First-principles data

In the lab, NaI (Fm-3m) shows a bulk modulus of 15.95 GPa. When NaI (Fm-3m) is calculated with PET-OMat, Reuss's bound at 300 K, on a structure that the potential relaxed and DFT didn't, the B_0 is 15 GPa. Measurements on Li2IrO3 (C2/m) find a bulk modulus of 106 GPa (single crystal, synchrotron single-crystal XRD to 3.8 GPa). When alpha-lithium iridate (C2/m, #12) is calculated with r²SCAN0, the B_0 is 112 GPa. In experiments on PbTe (Fm-3m), the bulk modulus is 41 GPa (cubic, polycrystal, 293 K). When B1 lead monotelluride is calculated with rVV10, the B_0 is 41 GPa. When cyanospinel potassium mercuricyanide is calculated with LAK, the B_0 is 22 GPa. Measurements on GdFeO3 (Pnma) find a bulk modulus of 182.9 GPa (orthorhombic perovskite, single crystal, high-pressure single-crystal X-ray diffraction). When gadolinium orthoferrite (GdFeO3) is calculated with RPBE, the B_0 is 151 GPa. In experiments on Ga2O3 (C2/m), the bulk modulus is 185 GPa (β, single crystal). We ran PET-OMat, Reuss's bound at 300 K, on a structure that the potential relaxed and DFT didn't on beta-gallium sesquioxide and found that its B_0 is 147 GPa. In the lab, ScB2 (P6/mmm) shows a bulk modulus of 196 GPa (powder, high-pressure X-ray diffraction). We ran HSE06+D3 on AlB2-type scandium diboride and found that its B_0 is 213 GPa. We ran vdW-DF-cx on cobalt monophosphide (Pnma, #62) and found that its B_0 is 210 GPa. When Cr3Si-type trimolybdenum silicide is calculated with PBEsol, the B_0 is 269 GPa. Measurements on As (R-3m) find a bulk modulus of 59 GPa. When gray arsenic is calculated with LAK (remark: it relaxed far from the starting structure), the B_0 is 22 GPa. In experiments on InTaO4 (P2/c), the bulk modulus is 179 GPa (powder, X-ray diffraction under pressure). When monoclinic indium orthotantalate is calculated with B3LYP, the B_0 is 182 GPa. Experiment gives SnO2 (P42/mnm) a bulk modulus of 200 GPa (cassiterite, isothermal). We ran rev-vdW-DF2 on rutile SnO2 (P42/mnm) and found that its B_0 is 183 GPa. We ran AM05 on BaV6O11 (P63/mmc) and found that its B_0 is 185 GPa. When HfV2 (Fd-3m) is measured, the bulk modulus is 117 GPa (sound velocity). We ran r²SCAN0 on C15 HfV2 (Fd-3m, #227) and found that its B_0 is 119 GPa. We ran r²SCAN0 on L12 ZrRh3 and found that its B_0 is 250 GPa. When orthorhombic beryllium silicon nitride (Pna21, #33) is calculated with PET-MAD, Reuss's bound at 300 K, on a structure that the potential relaxed and DFT didn't, the B_0 is 217 GPa. In the lab, PbS (Fm-3m) shows a bulk modulus of 51 GPa (alpha, rock salt (B1), angle-dispersive powder XRD in DAC). When rock-salt lead monosulfide is calculated with HSEsol, the B_0 is 64 GPa. Measurements on Sb2Te3 (R-3m) find a bulk modulus of 30.2 GPa (powder, high-pressure X-ray diffraction). We ran HSE06+D3 on rhombohedral diantimony tritelluride (R-3m, #166) and found that its B_0 is 43 GPa. Experiment gives LaRu4P12 (Im-3) a bulk modulus of 172 GPa (filled skutterudite). We ran r²SCANh on LaRu4P12 (Im-3) and found that its B_0 is 181 GPa. We ran RPBE, Reuss's bound, as under hydrostatic pressure on trippkeite (copper(II) metaarsenite) (remark: it relaxed far from the starting structure) and found that its B_0 is 1 GPa. Experiment gives KZnF3 (Pm-3m) a bulk modulus of 80 GPa (adiabatic). We ran HSE06 on perovskite potassium zinc trifluoride (Pm-3m, #221) and found that its B_0 is 78 GPa. When LuMnO3 (P63cm) is calculated with HSE06+D3, the B_0 is 184 GPa. When chalcopyrite zinc germanium diarsenide (I-42d, #122) is calculated with revTPSS, the B_0 is 65 GPa. In the lab, TiO2 (P42/mnm) shows a bulk modulus of 224 GPa (rutile). When rutile titanium(IV) oxide is calculated with AM05, the B_0 is 221 GPa. As measured, V2GeC (P63/mmc) has a bulk modulus of 165 GPa (MAX phase). We ran PET-OMat, Reuss's bound at 300 K, on a structure that the potential relaxed and DFT didn't on V2GeC (P63/mmc) and found that its B_0 is 166 GPa. When BaZnF4 (Cmc21) is calculated with LAK, Reuss's bound, as under hydrostatic pressure, the B_0 is 61 GPa. Experimentally, SrCO3 (Pnma) has a bulk modulus of 58 GPa (strontianite, isothermal, pressure derivative assumed 4, DAC compression). When aragonite-type strontium carbonate is calculated with r²SCAN, Reuss's bound at 300 K, the B_0 is 57 GPa. Experiment gives RbCl (Fm-3m) a bulk modulus of 15.6 GPa (NaCl structure, 298 K, adiabatic). We ran PBE on rock-salt RbCl (Fm-3m) and found that its B_0 is 14 GPa. Experimentally, MoSe2 (P63/mmc) has a bulk modulus of 45.7 GPa (2H, high-pressure X-ray diffraction). We ran PBE+U, Reuss's bound, as under hydrostatic pressure on 2H-molybdenum(IV) selenide and found that its B_0 is 2 GPa. When YAlO3 (Pnma) is measured, the bulk modulus is 204 GPa (room-temperature measured value quoted from Poirier). We ran vdW-DF3-opt2 on YAlO3 (Pnma) and found that its B_0 is 201 GPa. We ran r²SCAN, Reuss's bound at 300 K on half-Heusler niobium iron antimonide and found that its B_0 is 174 GPa. We ran r²SCAN+D4 on eta-TiNi3 and found that its B_0 is 219 GPa.